First-principles data

Crystal; Symmetry; Case; experiment; Method; Remark; Result
D022 NbAl₃; -; -; -; DFT (PBEsol); without LO-TO splitting; highest optical phonon frequency at Γ 360 1/cm
AlBN2; P3m1; -; -; DFT (PBEsol); -; V/N 8 Å3/atom
MoRuN; P4/nmm; -; -; DFT (PBEsol); -; V/N 11 Å3/atom
CoSn; Pm-3m; constrained to the CoGa lattice; -; r2SCAN meta-GGA; -; net spin moment 0.3 μB/atom
RuCuAl₄; I422; -; -; DFT (PBEsol); -; V/N 15 Å3/atom
CoNiSi₄; P4/mmm; -; -; PET-OMAD-S (machine-learned potential); -; "polycrystalline shear modulus in the Voigt-Reuss-Hill approximation 79.04 GPa; E_VRH 205.6 GPa; maximum zone-centre phonon frequency ω_max of the modelled cell 422.2 1/cm; mixing energy relative to CoSi₂ and NiSi₂ in the Fm-3m structure -47.91 meV/atom; Poisson's ratio from the Hill-averaged bulk and shear moduli 0.301; polycrystalline longitudinal elastic wave velocity v_l 7.427 km/s"
BeCdSSe; P3m1; (0001)-plane biaxial strain: -2.4%; -; DFT (PBEsol); -; "unit-cell parameter a 3.707 Å; lattice constant c 6.664 Å; D_calc 4.868 g cm⁻³; mean NN distance 2.270 Å; shortest center-to-vertex distance in the Be coordination polyhedron 2.191 Å; longest Be–neighbour distance in the first coordination sphere 2.224 Å"
antifluorite Rb2Se; Fm-3m; -1.5% biaxial strain in the (001) plane; -; r2SCAN meta-GGA; -; calculated minimum vertical band gap 2.549 eV
3R-CuInO₂; -; -; volume 13.60 Å³/atom (diffraction); PET-OMAD-S (machine-learned potential); -; V/N 14 Å3/atom
ordered Cd₀.₅Zn₀.₅Se; P-4m2; pressure: 2 GPa; -; DFT (PBEsol); without LO-TO splitting; highest optical phonon frequency at Γ 217 1/cm
MgAgAs-type ScAuSn; -; pressure: 0.5 GPa; ScAuSn (F-43m) at ambient pressure: volume 22.04 Å³/atom (diffraction); DFT (PBEsol); -; V/N 22 Å3/atom
InI; Cmcm; -; -; DFT (PBEsol); -; "orientationally averaged effective hole mass (harmonic average) 0.190 m₀; polycrystalline shear modulus in the Voigt-Reuss-Hill approximation 11.07 GPa; E_VRH 28.26 GPa; Poisson's ratio from the Hill-averaged bulk and shear moduli 0.276; polycrystalline longitudinal elastic wave velocity v_l 2.486 km/s"